Computed values

- SrRu4Sb12 in Im-3: DFT-r2SCAN mean atomic volume 24 Å^3/atom
- TaGa4 in F-43m: DFT-r2SCAN mean atomic volume 18 Å^3/atom
- trigonal Ti2TaTe6 in P-31m, No. 162: r²SCAN+rVV10 mean atomic volume 27 Å^3/atom
- tetragonal GdSbTe in P4/nmm, No. 129: r²SCAN+rVV10 mean atomic volume 28 Å^3/atom
- Ir2CdB2 in Fddd: DFT-PBE mean atomic volume 14 Å^3/atom
- NiVF4 in Cmmm: r²SCAN+U mean atomic volume 12 Å^3/atom
- monoclinic InSBr in P21/c, No. 14: DFT-r2SCAN mean atomic volume 28 Å^3/atom
- cubic Zr3Au2Al in Fd-3m, No. 227: DFT-r2SCAN mean atomic volume 20 Å^3/atom
- chalcopyrite-type BeSiP2: DFT-r2SCAN mean atomic volume 17 Å^3/atom
- CsPd2F5 in Imma: DFT-r2SCAN mean atomic volume 17 Å^3/atom [expt.: volume 17.03 Å³/atom (diffraction)]
- orthorhombic LiTiF3 in Fddd, No. 70: r²SCAN+U mean atomic volume 12 Å^3/atom
- tetragonal BaCrCl4 in I4/mcm, No. 140: r²SCAN+U+rVV10 mean atomic volume 28 Å^3/atom
- monoclinic Li5Ni2SbO8 in C2/m, No. 12: r²SCAN+U mean atomic volume 9 Å^3/atom
- rhombohedral AlZr3O3N3 in R-3, No. 148: DFT-r2SCAN mean atomic volume 12 Å^3/atom
- trigonal Lu2Hf2BS3 in P-3m1, No. 164, no spin: DFT-PBE mean atomic volume 18 Å^3/atom
- Cu5BrCl4 in I-4: DFT-PBE mean atomic volume 21 Å^3/atom
- tetragonal ZnMnTe2 in P4/nmm, No. 129: r²SCAN+rVV10 mean atomic volume 28 Å^3/atom
- Li2ZrWN4 in I-4: DFT-r2SCAN mean atomic volume 13 Å^3/atom
- tetragonal K2NbI4F2 in I4/mmm, No. 139: DFT-r2SCAN mean atomic volume 35 Å^3/atom
- tetragonal CaNd2S2F4 in I4/mmm, No. 139: DFT-PBE mean atomic volume 17 Å^3/atom
- tetragonal CrB in I41/amd, No. 141: DFT-r2SCAN mean atomic volume 10 Å^3/atom [expt.: CrB (Cmcm): volume 8.50 Å³/atom (diffraction)]
- hexagonal K2MnF6 in P63mc, No. 186: DFT-r2SCAN mean atomic volume 14 Å^3/atom
- orthorhombic NaYCl4 in Imma, No. 74: r²SCAN+rVV10 mean atomic volume 27 Å^3/atom
- tetragonal NpGa6 in P4bm, No. 100: DFT-r2SCAN mean atomic volume 19 Å^3/atom
- tetragonal Cu5FeS4 in P-42m, No. 111: DFT-r2SCAN mean atomic volume 16 Å^3/atom
- orthorhombic Cs2LiAsO4 in Cmc21, No. 36: DFT-PBE mean atomic volume 20 Å^3/atom [expt.: volume 18.69 Å³/atom (diffraction)]
- SmS in Fm-3m, no spin: DFT-PBE mean atomic volume 23 Å^3/atom [expt.: SmS (Fm-3m): volume 23.15 Å³/atom (diffraction)]
- rhombohedral RbClO3 in R3m, No. 160: r²SCAN+rVV10 mean atomic volume 17 Å^3/atom [expt.: volume 17.51 Å³/atom (diffraction)]
- Sr3Ag2Zn4Ga6 in I4/mmm: DFT-PBE mean atomic volume 21 Å^3/atom
- hexagonal NaBeP in P-6m2, No. 187: r²SCAN+rVV10 mean atomic volume 17 Å^3/atom
- CaEuZr2O6 in Pmc21: DFT-r2SCAN mean atomic volume 13 Å^3/atom
- cubic V2ReNi in Fm-3m, No. 225: DFT-r2SCAN mean atomic volume 13 Å^3/atom